orthorhombic AlB3N3P in Imm2 by GFN1-xTB (tight binding) → electron effective mass 0.86 m0
Nb4AsP3 in C2, +2% biaxial strain in the (010) plane by GGA-PBEsol → lattice parameter a 4.832 Å, b lattice parameter 11.16 Å, lattice parameter c 4.832 Å, D_calc 6.875 g/cc, average nearest-neighbor distance 2.543 Å, minimum first-shell distance around Nb 2.520 Å
tetragonal MoAl3 in I4/mmm by r²SCAN → V/N 14.9 Å^3/atom; vs lab value: MoAl3 (Cm): volume 15.11 Å³/atom (diffraction)
monoclinic AgO in P21/c, -0.8% biaxial strain in the (001) plane by HSE06@PBE (remark: doubtful: the step to a band edge, which was taken from another method's bands, may not hold here) → computed band gap E_g 0.57 eV; vs lab value: unstrained AgO (P21/c): band gap 1.1 eV (upper end of a quoted experimental range)
monoclinic InAl5P6 in Cm by GGA-PBE → formation energy per atom -0.55 eV atom⁻¹
Cd2SSe in P4/mmm, +2% biaxial strain in the (001) plane by PET-MAD-S 1.6 (machine-learned potential) → E(ε) − E(0) 6.523 meV/atom, average in-plane stress (σ_xx + σ_yy)/2 (tensile > 0) 2.309 GPa
tetragonal ordered Al0.5In0.5N in P4/nmm by GGA-PBE → D_calc 6.420 g/cc, average nearest-neighbor distance 2.050 Å, lattice parameter a 3.153 Å, lattice parameter c 8.837 Å, mean bond length between the Al site and its 6 nearest neighbours 2.160 Å
Bi4Sb2Se9, 2D sheet by MACE-MPA-0 (machine-learned potential) → formation energy per atom -0.37 eV atom⁻¹
rhombohedral Cd2Be2ZnTe5 in R3m by GGA-PBEsol → V/N 27.9 Å^3/atom
hexagonal Rb2Mn3SnO9 in P63/m by PBE+U → total magnetic moment per atom 0.60 μB per atom
hexagonal WPdGe in P-62m by GGA-PBE (remark: without LO-TO splitting) → ω_max(Γ) 290 cm^-1
tetragonal Mg2AgSn2 in I41/amd, +2.25% biaxial strain in the (100) plane, other dimensions held by GGA-PBEsol → computed band gap E_g 0.00 eV
LaIn6 in P4/nbm by rSCAN → DOS within ~0.4 eV of E_F 0.251 states/eV per atom
trigonal ordered WS0.5Se1.5 in P-3m1 by PBE+D3(BJ) → V/N 19.2 Å^3/atom
cubic GaS in Fm-3m by PBEsol+D3(BJ) → electronic DOS g(E_F) 0.424 states/eV per atom, average band velocity magnitude at E_F 8.963 10⁵ m/s
SnGeSi2O8 in Pm, -2.25% biaxial strain in the (100) plane by rigid-ion Morse (force field) → E(ε) − E(0) 14.46 meV/atom, average in-plane stress (σ_xx + σ_yy)/2 (tensile > 0) -11.09 GPa
HfSiO4 in P-3m1 by GGA-PBEsol → directional harmonic mean hole mass ⟨1/m_h*⟩⁻¹ 1.338 m0
ThCr2Si2-type LaCo2P2 in I4/mmm, on the lattice of SrCo2P2 by GGA-PBEsol → total magnetic moment per atom 0.13 μB per atom; vs lab value: unstrained LaCo2P2 (tetragonal, I4/mmm): saturation moment per atom 0.156 μB (magnetic measurement)
tetragonal EuNi9In2 in P4/mbm by PBE+U → total magnetic moment per atom 0.34 μB per atom
cubic Mo3Te in Fm-3m by PET-OMat-S (machine-learned potential) → G_H 25.19 GPa, Hill-averaged Young's modulus 72.13 GPa, elastic constant C11 209.3 GPa, elastic constant C12 159.2 GPa, elastic constant C44 25.30 GPa, Poisson's ratio ν_H in the Hill approximation 0.432
tetragonal FePd2PtNi4 in P4mm by GGA-PBE → lattice parameter a 3.749 Å, lattice parameter c 7.310 Å, D_calc 11.29 g/cc, average nearest-neighbor distance 2.543 Å, minimum first-shell distance around Pt 2.578 Å, longest Pt–X distance (X = first-shell neighbor) 2.777 Å
Ge2Si in Imm2, at 2 GPa by GGA-PBEsol → directional harmonic mean hole mass ⟨1/m_h*⟩⁻¹ 0.126 m0
Hf3ZrC2N2 in C2/m, +1.2% biaxial strain in the (001) plane by GGA-PBE → longest Zr–X distance (X = first-shell neighbor) 2.355 Å, (001) out-of-plane strain -0.584 %
trigonal ordered Ge0.25Si0.75 in P3m1 by GGA-PBEsol → lowest zone-center optical phonon frequency (negative if imaginary) 84.03 cm^-1